Simulation summary

At the SevenNet-l3i5 (machine-learned potential) level, BaFe2P2O8 [P-1] (+1.6% uniaxial strain along [010]) shows an atomic volume of 13.0 Å3/atom. According to PBE+D4, MgSiN2 (magnesium silicon nitride) [R-3m, no. 166] has an atomic volume of 8.5 Å3/atom. At the HSE06@PBE level, ZnLiInS2 [I-4m2, no. 119] shows a calculated energy band gap of 2.12 eV. When Se (P3121) is measured, the volume is 27.10 Å³/atom (diffraction). According to PET-OMat-S+D3(BJ) (machine-learned potential), Se (selenium) [P3121, no. 152] has an atomic volume of 25.3 Å3/atom.